Task: estimate the SevenNet-l3i5 (machine-learned potential) result for RbCsPb2As2 in C2/m, #12.
Answer: Hill-averaged shear modulus GH 9.70 GPa, Hill-averaged Young's modulus 25.27 GPa, C11 38.01 GPa, C12 15.94 GPa, C13 12.93 GPa and C33 33.12 GPa

Q: What does DFT-r2SCAN give for TaNbCN in P63mc?
A: The room-temperature resistivity is 23 μΩ·cm.

In the lab, unstrained HfO2 (P21/c) shows a volume of 11.53 Å³/atom (diffraction).
Q: What does DFT-PBEsol give for cotunnite HfO2 ((001) in-plane biaxial strain of -1.2%)?
A: The average volume per atom is 10 Å^3/atom.

Task: estimate the DFT-r2SCAN result for CdZnSe2 in R3m, #160 ((0001) in-plane biaxial strain of +2%).
Answer: E_strained − E_unstrained 5.811 meV atom⁻¹ and half-trace of the in-plane stress tensor (compression negative) 1.875 GPa

Q: What does DFT-r2SCAN give for CsCd2GaSe4 in I-42m, #121 (remark: doubtful: a reported test of magnetic order or of stability may not show what is said of it)?
A: The calculated VBM–CBM gap is 0.6 eV.

Task: estimate the DFT-r2SCAN result for SrTa2S6 in P-31m, #162.
Answer: ρ_calc 4.750 g/cm³, average nearest-neighbor distance ⟨dNN⟩ 2.502 Å, unit-cell parameter a 6.336 Å, c 6.453 Å and avg. distance from S to its 2 NNs 2.439 Å

Q: What does SevenNet-0 (machine-learned potential) give for SrMgSi in P42/mmc, #131?
A: The Hill-averaged shear modulus GH is 12.26 GPa, the Hill-averaged Young's modulus is 33.54 GPa, the C11 is 73.11 GPa, the C12 is 32.04 GPa, the C13 is 24.74 GPa and the C33 is 70.96 GPa.

Q: What does r²SCAN-L give for WRu2Ni in P4/mmm (+1% uniaxial strain along [001])?
A: The near-Fermi-level density of states (DOS, window half-width ≈ 0.2 eV) is 0.625 states/eV per atom, the mean Fermi velocity ⟨vF⟩ is 4.394 10⁵ m/s, the E_strained − E_unstrained is 0.826 meV atom⁻¹ and the uniaxial stress (tension positive) is 2.206 GPa.

Task: estimate the MACE-MPA-0 (machine-learned potential) result for Mn2Co4Al3In3 in I4/mmm, #139.
Answer: Hill-averaged shear modulus GH 53.95 GPa, Hill-averaged Young's modulus 142.2 GPa, C11 213.0 GPa, C12 63.90 GPa, C13 116.5 GPa and C33 154.9 GPa

Q: What does HSE06+D3(BJ) give for ZrTe2 in R-3m, #166 (at a pressure of 1.5 GPa)?
A: The calculated VBM–CBM gap is 0.0 eV.

Task: estimate the DFT-PBEsol result for Be2CdZnSe2S2 in C2.
Answer: average electron effective mass 0.21 m₀

Q: What does DFT (LDA) give for HfRuIrAl in F-43m, #216?
A: The average volume per atom is 15 Å^3/atom.

Task: estimate the vdW-DF3-opt2 result for NaZnCdGaO4 in I-4.
Answer: average electron effective mass 0.20 m₀

Task: estimate the DFT-r2SCAN result for Si6GeCSn4 in C2, #5 ((001) in-plane biaxial strain of -1.2%).
Answer: average volume per atom 22 Å^3/atom

Task: estimate the DFT-r2SCAN result for LaMn2AlGaB in P4mm, #99 (remark: doubtful; without LO-TO splitting).
Answer: highest-frequency Γ mode without LO–TO splitting 559 cm⁻¹

When unstrained Si3N4 (P63/m) is measured, the highest zone-centre phonon is 1047 cm⁻¹ (Raman).
Task: estimate the DFT-r2SCAN result for β-Si3N4 (shear strain of +1.12% between the [0001] and [11-20] directions) (remark: without LO-TO splitting).
Answer: highest-frequency Γ mode without LO–TO splitting 1069 cm⁻¹

Q: What does DFT-PBEsol give for Al3BP3As in Pmm2, #25 ((001) in-plane biaxial strain of +0.75%)?
A: The average volume per atom is 19 Å^3/atom.

Task: estimate the r²SCAN+rVV10 result for Ba3Hf2PbO9 in P-3m1, #164.
Answer: average volume per atom 15 Å^3/atom

Q: What does DFT-PBEsol give for RuSe2 in P42/mnm, #136?
A: The near-Fermi-level density of states (DOS, window half-width ≈ 0.2 eV) is 0.479 states/eV per atom.

Q: What does DFT-r2SCAN give for CaRu2Zn2B in P4/mmm, #123?
A: The phonon resistivity ρph perpendicular to c at T = 300 K is 54.76 μΩ·cm, the phonon-limited resistivity along the c axis at 300 K is 49.21 μΩ·cm, the e-ph coupling constant is 0.517 and the electronic mean free path at T = 300 K is 3.517 nm.

Task: estimate the DFT-PBEsol result for CsRbLi2HfSe4 in P2, #3.
Answer: average volume per atom 30 Å^3/atom

Task: estimate the DFT-HSE06 result for Si2SeS3 in C2 (remark: doubtful: it includes the strain energy of another functional's geometry).
Answer: mixing enthalpy with respect to I-42d SiS2 and I-42d SiSe2 5.309 meV atom⁻¹

Task: estimate the DFT-r2SCAN result for CsAuF5 in C2/m, #12 (remark: without LO-TO splitting).
Answer: highest-frequency Γ mode without LO–TO splitting 601 cm⁻¹

In experiments on unstrained AgInO2 (3-layer polytype, R-3m), the smallest direct gap is 3.0 eV (powder, diffuse reflectance).
Task: estimate the DFT-HSE06 result for delafossite AgInO2 in R-3m, #166 (under uniaxial strain of -3% in the [11-20] direction).
Answer: calculated minimum direct band gap 2.492 eV, E_strained − E_unstrained 6.401 meV atom⁻¹ and uniaxial stress (tension positive) -4.691 GPa

Q: What does optPBE-vdW give for GaAlAs2 in P3m1 (+1% biaxial strain in the (0001) plane)?
A: The average volume per atom is 24 Å^3/atom.

Q: What does DFT-r2SCAN give for Ti3InB in Pm-3m?
A: The ρ_calc is 5.557 g/cm³, the average nearest-neighbor distance ⟨dNN⟩ is 2.337 Å, the unit-cell parameter a is 4.317 Å and the mean bond length between the Ti site and its 2 nearest neighbours is 2.159 Å.

Q: What does PET-OMAD-S (machine-learned potential) give for ScGaN2 in Cm, #8 (under uniaxial strain of -2% in the [010] direction)?
A: The lowest Γ-point phonon frequency excluding acoustic modes (imaginary reported as negative) is 130.6 cm⁻¹.

Q: What does MN15 give for NaAgYInI6 in R3, #146 (+2% biaxial (0001) strain at constant perpendicular cell length)?
A: The calculated minimum direct band gap is 4.765 eV.

Q: What does DFT-r2SCAN give for 4H-SiC ((10-10) in-plane biaxial strain of +1%)?
A: The E_strained − E_unstrained is 3.621 meV atom⁻¹ and the half-trace of the in-plane stress tensor (compression negative) is 5.587 GPa.

Task: estimate the DFT-PBEsol result for ScZrTi2P2 in I4mm, #107.
Answer: resistivity–mean free path product in the basal plane 10.86 10⁻¹⁶ Ω m², ρλ along the c-axis 26.45 10⁻¹⁶ Ω m², ν (Hill average) 0.248, isotropic aggregate VP 7.127 km s⁻¹, transverse acoustic velocity vT in polycrystalline form 4.127 km s⁻¹ and Debye temperature derived from elastic moduli 541.3 K

Task: estimate the PET-MAD-S 1.6 (machine-learned potential) result for GaAlSSe2 in Cc, #9 ((001) in-plane biaxial strain of -3%).
Answer: E_strained − E_unstrained 13.24 meV atom⁻¹ and half-trace of the in-plane stress tensor (compression negative) -3.161 GPa

Task: estimate the DFT-HSE06 result for In3Al2N2As3 in R3m, #160 (in the In3Al2N2P3 lattice).
Answer: calculated VBM–CBM gap 0.0 eV